{"compound": "orthorhombic selenium (Se)", "space_group": "Cmmm", "method": "DFT-PBE", "density of states N(E) averaged over approximately E_F ± 0.4 eV [states/eV per atom]": 0.549}
{"compound": "TaNS", "space_group": "P4/nmm", "method": "DFT-PBEsol", "elastic stiffness coefficient c44 [GPa]": 62.14, "ν_H": 0.347, "v_L (polycrystal) [km s⁻¹]": 5.698, "shear sound speed (polycrystalline) [km s⁻¹]": 2.757, "Θ_D (elastic) [K]": 396.8}
{"compound": "Br4CrO4V3", "system": "ultrathin sheet", "method": "PBE+rVV10L+U", "remark": "doubtful: it includes the strain energy of another functional's geometry", "enthalpy of mixing from the two-dimensional end members VOBr and CrOBr of the same structure type [meV per atom]": -16.67}
{"compound": "monoclinic scandium aluminum indium nitride Sc3Al2InN6", "space_group": "Cm", "method": "SCAN", "reciprocal of the direction-averaged inverse hole effective mass [m_0]": 0.441}
{"compound": "tetragonal PbTiO3", "space_group": "P4mm", "method": "DFT-PBE", "length of lattice vector a [Å]": 3.840, "c lattice constant [Å]": 4.762, "measured": "a = 3.9 Å (tetragonal perovskite, ceramic, 300 K, powder XRD)"}
{"compound": "BaSr2Ti3O9", "space_group": "P-3m1", "method": "DFT-PBEsol", "mean atomic volume [Å3/atom]": 12}
{"compound": "211 MAX phase AlCNb2", "system": "neutral V_Al, 32-atom cell, from the pure elements", "method": "PET-MAD-S 1.6 (machine-learned potential)", "formation enthalpy [eV]": 3.1}
{"compound": "(11-20)-oriented rhombohedral aluminum gallium magnesium oxide AlGaMgO4 surface", "space_group": "R3m", "system": "7.9 Å film", "method": "CHGNet 0.3.0 (machine-learned potential)", "E_surf [J/m2]": 0.7}
{"compound": "(0001)-oriented dhcp cobalt surface", "system": "4.0 Å film", "method": "DFT (r2SCAN)", "magnetization M [Bohr magnetons per atom]": 1.8}
{"compound": "rhombohedral antimony telluride", "space_group": "R-3m", "system": "ultrathin sheet, 1 layer", "method": "DFT (r2SCAN)", "ionization potential [eV]": 5.1}
{"compound": "(11-20)-oriented hexagonal beryllium titanium boride BeTiB surface", "space_group": "P-6m2", "system": "4.9 Å film", "method": "DFT (LDA)", "work function Φ [eV]": 4.5}
{"compound": "tetragonal CdMoO6Te", "space_group": "P-421m", "method": "PBE0@PBE", "calculated bandgap [eV]": 5.3, "measured": "band gap 3.59 eV (tetragonal)"}